Simulation summary

PBEsol gives monoclinic Na<sub>2</sub>KPO<sub>3</sub>S (space group Cm, No. 8) a G<sub>H</sub> of 19.53 GPa, a polycrystalline Young's modulus (Hill) of 49.54 GPa, a Voigt-Reuss-Hill Poisson ratio ν<sub>VRH</sub> of 0.269, a longitudinal sound velocity v<sub>l</sub> (polycrystalline) of 4.992 km s⁻¹ and a transverse elastic wave velocity in the polycrystal of 2.808 km s⁻¹.

r2SCAN gives hexagonal Ni<sub>2</sub>ZrGe (space group P6<sub>3</sub>/mmc, No. 194) an E<sub>form</sub> of -0.64 eV atom⁻¹.

HISS predicts that ZrTiNi6 (space group Cmmm) has a density of states within about 0.2 eV of the Fermi energy of 0.304 states/eV per atom.

HSE06 predicts that cubic IrNaCs<sub>2</sub>Cl<sub>6</sub> (space group Fm-3m, No. 225) (+0.8% uniaxial strain along [110]) has a calculated E<sub>gap</sub> of 3.07 eV.

HSE12s gives hexagonal Sn<sub>2</sub>Al<sub>3</sub>PtY<sub>3</sub> (space group P-62m, No. 189) a density of states within about 0.2 eV of the Fermi energy of 0.412 states/eV per atom.

r2SCAN predicts that TaMoIr2 (space group Pmmm) has an a of 2.810 angstrom, a unit-cell edge length b of 3.890 angstrom, a lattice parameter c of 5.591 angstrom, a crystallographic density D<sub>x</sub> of 17.97 g/cm^3 and an average nearest-neighbor distance ⟨d<sub>NN</sub>⟩ of 2.753 angstrom.

rev-vdW-DF2 gives tetragonal NbGe<sub>2</sub> (space group I4/mmm, No. 139) (remark: without LO-TO splitting) a highest phonon wavenumber at q = 0 (without LO–TO splitting) of 214 1/cm.

LDA (VWN) gives orthorhombic Ag<sub>2</sub>Au<sub>2</sub>Mg<sub>4</sub>SrBa (space group Amm2, No. 38) a density of states within about 0.4 eV of the Fermi energy of 0.529 states/eV per atom.

PBEsol predicts that SnO2 (space group Fddd) has a cell volume per atom of 13.8 Å³/atom. When SnO2 (P42/mnm) is measured, the volume is 11.92 Å³/atom (diffraction).

HSE06 predicts that cubic NiIrV<sub>6</sub> (space group Pm-3, No. 200) has a Voigt-Reuss-Hill Poisson ratio ν<sub>VRH</sub> of 0.294, a longitudinal sound velocity v<sub>l</sub> (polycrystalline) of 6.688 km s⁻¹, a transverse elastic wave velocity in the polycrystal of 3.615 km s⁻¹ and a Debye temperature from elastic constants of 513.6 K.

SevenNet-0 (machine-learned potential) gives tetragonal AuPd<sub>3</sub> (space group I4/mmm, No. 139) (at 2 GPa) (remark: without LO-TO splitting) a highest phonon wavenumber at q = 0 (without LO–TO splitting) of 164 1/cm.

r2SCAN gives trigonal AlBP<sub>2</sub> (space group P3m1, No. 156) a cell volume per atom of 16.0 Å³/atom.